Calculated properties

Formula & Symmetry & Case & Method & Remark & Result & lab value \\
\hline
Zr$_6$CoSb$_2$ (zirconium cobalt antimonide) & P$\bar{6}$2m & - & r²SCAN & - & density ρ 7.38 g/cm³; energy above the convex hull of competing phases -34 meV/atom; E$_{coh}$ per atom 5.49 eV atom⁻¹; density of states at the Fermi energy 0.66 per eV per atom & - \\
Rb$_2$Fe$_3$S$_4$ (rubidium iron sulfide) & Ibam & - & r²SCAN & - & mean atomic volume 22.9 A^3/atom & - \\
KCuH$_2$ (potassium copper hydride) & Immm & - & AFQMC on cohesion (with the RPA's size correction) & - & AFQMC cohesive energy 2.46 eV atom⁻¹; correlation fraction of the cohesive energy (E$_{coh}$^corr/E$_{coh}$) 43 % & - \\
Co-Ni-Rh compound Co$_3$Ni$_2$Rh & P$\bar{6}$2m & - & r2SCAN+rVV10 & - & computed electronic band gap 0.00 eV & - \\
KZnScTe$_3$ (potassium zinc scandium telluride) & Cmcm & - & HSE06 & - & computed min. direct gap 1.77 eV & - \\
LiSrCu$_2$F$_7$ (lithium strontium copper fluoride) & P1 & - & r²SCAN & the magnetic order is undecided & magnetic moment 0.00 μB/atom & - \\
Sc-Ag compound ScAg$_2$ & I4/mmm & - & r²SCAN & - & bulk modulus K 99 GPa & - \\
Li-La-Mg compound Li$_2$LaMg & Fm$\bar{3}$m & - & r²SCAN & - & computed electronic band gap 0.00 eV & - \\
quadruple perovskite CaCu3Mn4O12 & Im-3 & transition: Curie & PBE+U linear response, Monte Carlo & - & linear-response Curie temperature T$_C$ 152 K & Curie temperature 355 K (A-site-ordered perovskite) \\
Cu$_2$PdCl$_4$ (copper palladium chloride) & P2$_1$/c & - & r2SCAN+rVV10 & - & mean atomic volume 20.9 A^3/atom & - \\
titanium(IV) phosphide & I$\bar{4}$3d & - & r²SCAN & - & magnetic moment 0.00 μB/atom & - \\
YZr$_3$N$_5$ (yttrium zirconium nitride) & Cm & - & r²SCAN & - & density ρ 5.38 g/cm³; E$_{coh}$ per atom 6.81 eV atom⁻¹ & - \\
cadmium cyanamide & R$\bar{3}$m & - & HSE06 & - & computed electronic band gap 3.64 eV & - \\
Ge2Te & R3m & - & r2SCAN+D4 & - & density ρ 5.73 g/cm³; density of states at the Fermi energy 0.09 per eV per atom & - \\
Mg$_5$Mn$_2$O$_8$ (magnesium manganese oxide) & Immm & - & PBE+U & - & mean atomic volume 10.4 A^3/atom & - \\
monoclinic WBr₂Cl₄ & C2/m & - & HSEsol & - & computed min. direct gap 2.20 eV; density ρ 3.91 g/cm³; energy above the convex hull of competing phases 2 meV/atom & - \\
LaPI & P21/c & - & r2SCAN+rVV10 & - & density ρ 5.41 g/cm³; energy above the convex hull of competing phases 43 meV/atom; E$_{coh}$ per atom 4.65 eV atom⁻¹ & - \\
Cs2ZnMnF6 & P4/mmm & - & r²SCAN & - & bulk modulus K 73 GPa & - \\
Pt-Al compound Pt$_2$Al$_3$ & P$\bar{3}$m1 & - & GGA-PBE & - & heat of formation -0.98 eV atom⁻¹ & formation enthalpy -475 kJ/mol (quoted from the de Boer and Pretorius compilations) \\
LiCrS2 & Fd-3m & - & r²SCAN & - & magnetic moment 0.75 μB/atom & - \\
scheelite-type rubidium pertechnetate & - & - & GGA-PBE & - & heat of formation -1.77 eV atom⁻¹ & - \\
ferric oxyhydroxide & P2$_1$2$_1$2$_1$ & - & r2SCAN+U & - & largest atom-resolved magnetic moment 3.92 μB; magnetization 0.00 T; energy of the lowest non-ferromagnetic order relative to the ferromagnetic state -184 meV per magnetic atom & FeO(OH) (α (goethite), Pnma): ordered moment 4 μB (for Fe); FeO(OH) (α, goethite, Pnma): saturation magnetisation 0.0025 T (298 K, approximate, weak ferromagnetism of antiferromagnet) \\
YRhIn & Pnma & - & r²SCAN & - & rigidity modulus 27 GPa; elastic modulus 75 GPa & - \\
Y$_2$NiFeO$_6$ (yttrium nickel iron oxide) & P2$_1$/c & - & r2SCAN+U & the magnetic order is undecided & largest atom-resolved magnetic moment 3.91 μB; magnetization 0.00 T; energy of the lowest non-ferromagnetic order relative to the ferromagnetic state -45 meV per magnetic atom & - \\
Zn$_8$(ClO$_4$)(NO$_3$)$_{15}$ & R3 & - & r2SCAN+rVV10 & - & mean atomic volume 11.8 A^3/atom & - \\
Cr7B10 & Cmmm & compare: elements & GGA-PBEsol & - & volume V from the PBE functional revised for solids (PBEsol) 7.70 A^3/atom; formation energy calculated with the PBEsol functional -0.496 eV atom⁻¹; largest magnetic moment on any atom in GGA-PBEsol 0.00 μB & - \\
Na$_3$Ni$_{10}$O$_{20}$ (sodium nickel oxide) & P2/m & - & r2SCAN+rVV10 & - & rigidity modulus 44 GPa; elastic modulus 110 GPa & - \\
Zr-Fe-Al compound Zr$_2$FeAl$_3$ & P6$_3$/mmc & - & r²SCAN & - & magnetic moment 0.00 μB/atom & - \\
FeCr$_2$Se$_5$ (iron chromium selenide) & Cmcm & - & GGA-PBEsol & - & largest atom-resolved magnetic moment 1.42 μB; magnetization 0.00 T; abs((N_↑ − N_↓)/(N_↑ + N_↓)) at E$_F$ 0.0 %; energy of the lowest non-ferromagnetic order relative to the ferromagnetic state -12 meV per magnetic atom & - \\
Y$_2$CI$_2$ & R$\bar{3}$m & - & r2SCAN+D4 & - & magnetic moment 0.00 μB/atom & - \\
LaPt2 & P6/mmm & - & r²SCAN & - & density ρ 12.74 g/cm³; energy above the convex hull of competing phases 80 meV/atom; E$_{coh}$ per atom 6.18 eV atom⁻¹; density of states at the Fermi energy 1.06 per eV per atom & - \\
lithium orthoborate & Cc & - & r²SCAN & - & magnetic moment 0.00 μB/atom & - \\